First-principles data

cubic Ga4HfSc (space group F-43m, No. 216) by MN12-L → calculated band gap 0.00 eV
tetragonal EuLi2GeS4 (space group I-42m, No. 121), +1.5% (100) biaxial strain, out-of-plane dimension fixed by hybrid DFT (HSE06) → calculated band gap 1.73 eV; vs measured: unstrained EuLi2GeS4 (I-42m): band gap 2.54 eV
hexagonal zinc(II) sulfide (space group P6_3/mmc, No. 194) by sX-LDA → calculated band gap 2.06 eV; vs measured: ZnS (phase not stated): band gap 3.66 eV (direct, bulk)
monoclinic Ge2SnSe2Te2 (space group C2/m, No. 12), in the Ge2PtSe2Te2 lattice by DFT (LDA) → calculated band gap 0.00 eV
trigonal Ga4In3BAs8 (space group P3m1, No. 156) by hybrid DFT (HSE06) → calculated band gap 0.00 eV
NaGaCr2O8 (space group C2/m) by B3PW91 → calculated band gap 3.95 eV
V2Nb2S5Se3 (space group Pm), spins ferromagnetic by HSE06+D3(BJ) → calculated band gap 0.00 eV
InCo4NiSe8 (space group F-43m) by vdW-DF2 → calculated band gap 0.00 eV
tetragonal Pb2PdAgPt4 (space group I4/mmm, No. 139) by hybrid DFT (HSE06) → calculated band gap 0.00 eV
tetragonal ZrCuP2 (space group P4/nmm, No. 129), at 1.5 gigapascals by hybrid DFT (HSE06) → calculated band gap 0.00 eV
AuCu2Al3 (space group P4/mmm) by HSEsol → calculated band gap 0.00 eV
monoclinic CdN3 (space group P2_1/c, No. 14) by revM06 → calculated band gap 3.45 eV
tetragonal MnCuSr2O3Se (space group P4/nmm, No. 129) by DFT (PBEsol) → calculated band gap 0.00 eV
monoclinic GeCu2O4 (space group C2/c, No. 15), (110) biaxial strain, ε = -1.5% by hybrid DFT (HSE06) → calculated band gap 3.16 eV
θ-aluminium oxide (space group C2/m, No. 12) by WC → calculated band gap 4.64 eV; vs measured: band gap 7.4 eV (θ)
rhombohedral Ge5Si2 (space group R3m, No. 160) by TASK → calculated band gap 0.98 eV
monoclinic AlCuAu2Te4 (space group C2, No. 5) by MS-B86bl → calculated band gap 0.00 eV
tetragonal NaClF (space group I4/mmm, No. 139), +1.6% (110) biaxial strain, out-of-plane dimension fixed by SCAN0 → calculated band gap 4.60 eV
CaBe2Ge2-type Ir2YSi2, under uniaxial strain of +2.4% in the [001] direction by DFT (PBEsol) → calculated band gap 0.00 eV; vs measured: unstrained Ir2YSi2 (P4/nmm): band gap 0 eV (a metal, no gap)
rhombohedral Bi3S4 (space group R-3m, No. 166) by HSE06+D3(BJ) → calculated band gap 0.00 eV
triclinic Cu2AgAlNi12 (space group P-1, No. 2), (010) biaxial strain, ε = +3% by HSE12 → calculated band gap 0.00 eV
beta-tin(II) selenide (space group Cmcm, No. 63), (001) biaxial strain, ε = -1.5% by hybrid DFT (HSE06) → calculated band gap 0.42 eV; vs measured: unstrained SnSe (orthorhombic GeS type, Pnma): band gap 0.9 eV
MgSn5S6 (space group C2/m) by hybrid DFT (HSE06) → calculated band gap 0.69 eV
chalcopyrite MgSiP2 (space group I-42d), +1% uniaxial strain along [100] by WC → calculated band gap 1.17 eV; vs measured: unstrained MgSiP2 (chalcopyrite, I-42d): band gap 2.34 eV (UV-vis-NIR transmittance)